crystal; space group; system; functional; volume [Å³/atom]; measured
rocksalt CsBr; -; -; PET-OMAD-S (machine-learned potential); 46.4; -
Zn2SiO4; Fd-3m; -; PET-OMat-S (machine-learned potential); 10.1; Zn2SiO4 (R-3): volume = 12.46 Å³/atom (diffraction)
theta-CuAl2; I4/mcm; -; PET-OMAD-S (machine-learned potential); 14.5; volume = 14.96 Å³/atom (diffraction)
rocksalt NaCl; -; -; GGA-PBE; 22.9; volume = 22.19 Å³/atom (diffraction)
rocksalt NaI; -; pressure: 1 GPa; GGA-PBE; 32.9; NaI (Fm-3m) at ambient pressure: volume = 33.90 Å³/atom (diffraction)
spinel Al2MgS4; -; -; GGA-PBE; 19.5; Al2MgS4 (Pnma): volume = 19.10 Å³/atom (diffraction)
AgTi2; I4/mmm; -; PET-OMAD-S (machine-learned potential); 16.5; -
HfSnO4; I41/amd; -; PET-OMat-S (machine-learned potential); 13.2; -
wurtzite GaN; P6_3mc; -2% [0001] uniaxial strain; PET-OMAD-S (machine-learned potential); 11.2; unstrained GaN (P63mc): volume = 11.52 Å³/atom (diffraction)
Ti; Fm-3m; pressure: 12 GPa; GFN1-xTB (tight binding); 17.1; Ti (P63/mmc) at ambient pressure: volume = 17.66 Å³/atom (diffraction)
cubic CdTe; -; ε_biax = +1% in the (001) plane; LAK; 37.8; unstrained CdTe (F-43m): volume = 34.01 Å³/atom (diffraction)
beta-LiAl; Fd-3m; at 10 GPa; PET-MAD-S 1.6 (machine-learned potential); 13.4; -
zircon-type ScPO4; I4_1/amd; -; AM05; 10.5; volume = 10.43 Å³/atom (diffraction)
NiAs-type ScTe; -; +1.2% [0001] uniaxial strain; GGA-PBEsol; 24.6; -
A15 SnV3; -; -; PET-OMAD-S (machine-learned potential); 14.7; volume = 15.39 Å³/atom (diffraction)
GeSiC2; R3m; ε_biax = -1.2% in the (11-20) plane; GGA-PBEsol; 11.3; -